rhombohedral Mg1 N2 Zr1 [R-3m] was studied in HSE, where its ΔEf equals -1.48 eV/atom. Within r²SCAN, hexagonal ordered Sc2.5In0.5N2 [P63/mmc] (non-spin-polarized) is found to have a ΔEf of -1.86 eV/atom. Within G₀W₀@r2SCAN, defect chalcopyrite CdGa2Te4 [I-4] (start: r²SCAN) is found to have a smallest direct quasiparticle gap from G0W0 on top of r2SCAN of 2.19 eV and a r2SCAN-based G0W0 direct–fundamental gap difference of 0.00 eV. In experiments on Ag0.5In0.5ZnS2 (alloy), the optical gap is 1.95 eV (solid solution of ZnS and AgInS2). tetragonal Ag1 In1 S4 Zn2 [I-42m] was studied in HSE, where its calculated E_gap equals 2.18 eV. Bi2Ge2Se5 [P-3m1] was studied in r2SCAN+rVV10, where its net spin moment equals 0.00 μB/atom. Within r²SCAN, orthorhombic Ag3 Ge2 [Cmcm] is found to have a ΔEf of 0.26 eV/atom. triclinic O1 S1 Te1 [P-1] (non-spin-polarized) was studied in r2SCAN+rVV10, where its theoretical density equals 4.56 g/cm3 and its atomisation energy per atom equals 3.36 eV/atom. Within GGA-PBEsol, CrAl15C12 [R3m] is found to have a ΔEf of -0.01 eV/atom. Bi3WO7 [P1] was studied in r2SCAN+U, where its ΔEf equals -1.64 eV/atom. monoclinic In1 Te2 [Cc] was studied in r2SCAN+rVV10, where its net spin moment equals 0.00 μB/atom. Within G₀W₀@r2SCAN, with spin-orbit coupling where it matters, averaged at 300 K, PbMg2O4 [Pmma] (start: r²SCAN, carriers: holes) is found to have a direction-averaged hole mass from G0W0 of 4.30 m0. CoAgGe [Pnma] was studied in r²SCAN, where its ΔEf equals 0.16 eV/atom. Experimentally, CrB (Cmcm) has a volume of 8.55 Å³/atom (diffraction). Within r²SCAN, tetragonal CrB is found to have a cell volume per atom of 8.2 Å3/atom. Within r²SCAN, rhombohedral Mg3 N3 Sc1 [R-3m] is found to have a theoretical density of 3.14 g/cm3, an energy relative to competing phases of 92 meV/atom and an atomisation energy per atom of 4.55 eV/atom. triclinic Ag1 Ba2 C1 [P-1] was studied in r²SCAN, where its ΔEf equals -0.13 eV/atom. The (001) surface of CoFe4B12N12Se3S2 [C2/m] was studied in r²SCAN, where its E_surf equals 0.06 J/m2. TiCoZnSb2 [Pm] was studied in PET-MAD, harmonic, on a structure that the potential relaxed and DFT didn't, where its minimum optical mode frequency at Γ from a machine-learning force field (MLFF, imaginary modes negative) equals 4 1/cm, its MLIP highest zone-center phonon frequency without the non-analytical correction equals 309 1/cm, its lowest cell-doubling zone-boundary phonon frequency (MLIP, imaginary modes shown as negative) equals -3 1/cm and its highest phonon wavenumber calculated with a machine-learning force field equals 317 1/cm. Within r²SCAN, rhombohedral Ca2 Na1 Se1 [R-3m] is found to have a net spin moment of 0.03 μB/atom. tetragonal As4 Ga2 Mg1 Si1 [I-42m] was studied in r2SCAN+rVV10, where its cell volume per atom equals 22.9 Å3/atom. Within r2SCAN+rVV10, monoclinic Ge1 Mn1 S3 [P21] is found to have a site magnetic moment (max.) of 4.08 μ_B, a Js of 0.00 T and an energy advantage of parallel spin alignment over the best alternative arrangement of -108 meV per magnetic atom. Ni3(PO4)2 [P21/c] was studied in r2SCAN+U, where its ΔEf equals -1.97 eV/atom. Within r²SCAN, monoclinic O6 Ru1 Y2 Zn1 [P21] is found to have a theoretical density of 5.79 g/cm3, an energy relative to competing phases of 65 meV/atom and an atomisation energy per atom of 5.89 eV/atom. triclinic Be3 N6 P2 Zn1 [P1] was studied in r²SCAN, where its G equals 158 GPa and its Young's modulus (Y) equals 382 GPa. Within r²SCAN, AuSbO4 [P21/c] is found to have a net spin moment of 0.00 μB/atom.